- orthorhombic Mn2FeMoO6 [Pna2_1]: r²SCAN+U highest magnetic moment on any atom 4.04 μ_B, net magnetization 0.10 T, FM stabilisation energy against the most favourable competing order -79.6 meV per magnetic atom; vs expt.: Mn2FeMoO6 (R3): ordered moment = 4 μB (for Mn, 10 K, powder neutron diffraction)
- trigonal Mn2PdBi2 [P3m1]: r²SCAN+rVV10 highest magnetic moment on any atom 4.17 μ_B, net magnetization 0.46 T, magnitude of the spin polarisation P at the Fermi energy 6 %, FM stabilisation energy against the most favourable competing order -8 meV per magnetic atom
- Fe4Rh3Ir9 [P4/mmm]: r2SCAN highest magnetic moment on any atom 3.26 μ_B, FM stabilisation energy against the most favourable competing order -90 meV per magnetic atom
- orthorhombic Mo3Fe4Si4 [Immm]: r2SCAN highest magnetic moment on any atom 2.30 μ_B, net magnetization 0.00 T, magnitude of the spin polarisation P at the Fermi energy 0.00 %, FM stabilisation energy against the most favourable competing order -36.8 meV per magnetic atom
- monoclinic Ni2Mo3Cl14 [C2/m]: r²SCAN+U+rVV10 highest magnetic moment on any atom 2.12 μ_B, net magnetization 0.00 T, FM stabilisation energy against the most favourable competing order -24 meV per magnetic atom
- PtAu2CrO6 [P41]: r²SCAN+U (remark: the magnetic order is undecided) highest magnetic moment on any atom 2.13 μ_B, net magnetization 0.20 T, magnitude of the spin polarisation P at the Fermi energy 78 %, FM stabilisation energy against the most favourable competing order 1 meV per magnetic atom
- trigonal Ni2CoS6 [P-3]: r2SCAN highest magnetic moment on any atom 1.36 μ_B, net magnetization 0.00 T, magnitude of the spin polarisation P at the Fermi energy 0.00 %, FM stabilisation energy against the most favourable competing order -25 meV per magnetic atom
- orthorhombic Cu2MoO6 [Pbcn]: r²SCAN+rVV10 highest magnetic moment on any atom 0.83 μ_B, net magnetization 0.00 T, FM stabilisation energy against the most favourable competing order -21 meV per magnetic atom